First-principles data

Ga₂NY₄ (space group I4/mmm); hybrid DFT (HSE06); calculated energy gap 0.00 eV
Cd₃Se₄Te₄Zn₅ (space group R3m), As at the Se position (site 4 of 4), 1/12 substitution; DFT (r2SCAN); lattice parameter a 4.257 Å; cell length c 85.12 Å; ⟨d⟩ from the doped site to its 4 NNs 2.545 Å; ΔV/V (per-atom volumes) -0.296 %
Fe8Si (space group I4/mmm); DFT-PBEsol (remark: doubtful); V/N 10.1 Å³/atom
AsB₃NP (space group Cm), (010)-oriented surface, thickness t = 4.4 Å; SG4; VBM depth below vacuum 5.22 eV
ScAgGa (space group P63/mmc); DFT-PBEsol; ΔHf -0.48 eV per atom
ordered Ag₂Se₀.₂₅Te₀.₇₅ (space group P1); DFT (r2SCAN); lattice parameter a 4.667 Å; b 7.343 Å; cell length c 8.224 Å
C₂NbSc (space group P6₃/mmc); HSE03; DOS within ~0.2 eV of EF 0.149 states/eV per atom
CaCl₆CsMn (space group C2), (100)-oriented surface, thickness t = 10.4 Å; DFT (LDA); magnetic moment 0.44 μ_B/atom
GaRu₃ (space group P6₃/mmc); DFT-PBEsol (remark: doubtful: the cell is unstable against strain in DFT); B0 274 GPa
MoSe₄Te₄W₃ (space group Pm); optB88-vdW; ΔHf -0.29 eV per atom
AgScSn (space group P6₃mc), In at the Sn position, 1/12 substitution; WC; DOS within ~0.4 eV of EF 0.288 states/eV per atom
hexagonal perovskite Ba₅O₁₅Ta₄; DD-r2SCANH; calculated largest spacing between adjacent energy levels near the Fermi level 5.367 eV; calculated energy separation between the highest filled and lowest empty states 5.367 eV; vs expt.: band gap 3.9 eV (layered perovskite type, powder)
K2Li2TiS4 (space group P1); hybrid DFT (HSE06); photon energy at which the absorption coefficient reaches 10 μm⁻¹ 3.428 eV; reflectivity R(λ = 589 nm) 13.96 %; optical constant n at 589 nm 2.182; optical extinction coefficient at a wavelength of 589 nm 0.139; optical constant n at 193 nm 1.911; optical extinction coefficient at a wavelength of 193 nm 0.968
purple plague (Al₂Au) (space group Fm-3m), Ge at the Au position, 1/8 substitution; SCAN (remark: doubtful: it includes the strain energy of another functional's geometry); ΔE_sub 2.19 eV
P₂Sb₂Ti₃Zr (space group P3m1), neutral antisite Ti on the Sb sublattice (next to 6 Ti), supercell size: 32 atoms; DFT (r2SCAN); average displacement of first-nearest-neighbor atoms away from the defect site 0.028 Å; displacement d_max of the most displaced host atom 0.036 Å
LaF3 (space group P-3c1), O substituting for F (next to 6 F and 3 La), 1 in 54; hybrid DFT (HSE06); ΔE_sub 4.07 eV
M-type O₄TaY, Au at the Ta position, 1/4 substitution; DFT (r2SCAN); calculated largest spacing between adjacent energy levels near the Fermi level 2.082 eV; calculated energy separation between the highest filled and lowest empty states 1.784 eV; vs expt.: undoped O4TaY (C2/c): band gap 5.0 eV (transmittance)
CdSe₄Sn₃ (space group R-3m); DFT (r2SCAN); lattice parameter a 4.212 Å; cell length c 40.96 Å; calculated density 6.209 g/cc; ⟨dNN⟩ 2.954 Å; shortest interatomic contact 2.883 Å
BiBrMnS₂ (space group C2/m), (100)-oriented surface, thickness t = 12.5 Å; r2SCAN+rVV10 (remark: not the ground state; doubtful: it includes the strain energy of another functional's geometry); surface energy 0.53 J/m^2
Ag₉GaZn₂ (space group P4/mmm), Cd at the Zn position, 1/4 substitution; DFT (r2SCAN); DOS within ~0.4 eV of EF 0.281 states/eV per atom
Pb₆SnTe₇ (space group R-3), P at the Te position (next to 5 Pb and 1 Sn), 1/14 substitution; hybrid DFT (HSE06); calculated energy separation between the highest filled and lowest empty states 0.000 eV
AsNb₆PS₁₂ (space group Pm); DFT (r2SCAN); DOS within ~0.4 eV of EF 0.422 states/eV per atom
B-type O₃Y₂, Cd at the Y position (site 1 of 3), 1/18 substitution; DFT-PBEsol; ΔE_sub 8.11 eV
BaIn₃Pt (space group P4/nmm), neutral Pt vacancy, supercell size: 30 atoms; rMS-RPBEl; DOS within ~0.4 eV of EF 0.487 states/eV per atom
Fe₃O₄ (space group Amm2), Pb at the Fe position (site 2 of 2), 1/18 substitution; DFT-PBEsol (remark: doubtful: it relaxed to a cell whose proportions differ from the given one's by over 8%); ΔE_sub 2.06 eV
HfS₃Se₃Zr₂ (space group Cm); r2SCAN+D3(BJ); ΔHf -1.72 eV per atom
Bi₂PSn₄ (space group R-3m), (10-11)-oriented surface, thickness t = 11.0 Å; hybrid DFT (HSE06); DOS within ~0.2 eV of EF 0.371 states/eV per atom
SnGeSeTe (space group Pm), neutral Sn-on-Te antisite, 32-atom cell, from the pure elements; hybrid DFT (HSE06) (remark: doubtful: it includes the strain energy of another functional's geometry); E_f 1.40 eV
6R-TaSe2 (space group R3m), Ti substituting for Ta (site 1 of 2), 1 in 8; DFT-PBEsol (remark: doubtful: the cells may differ in a second way, such as a distortion that only some of them made, so their differences needn't come from the stated change); DOS within ~0.4 eV of EF 0.549 states/eV per atom
Cs2RbScF6, (110) film, about 13 Å thick (on the ordered crystal's own axes), with H for the outermost F; hybrid DFT (HSE06); calculated energy gap 4.02 eV
FeRh5Ga4 (space group P4/mmm), (110) surface, 4.2 Å film; HSEsol; workfunction 4.73 eV
Ga₂Hf₆Pd (space group P-62m), (10-10)-oriented surface, thickness t = 6.7 Å; DFT (r2SCAN); ⟨dNN⟩ 2.804 Å; z_max − z_min of the slab's atomic positions 5.291 Å; shortest interatomic contact 2.716 Å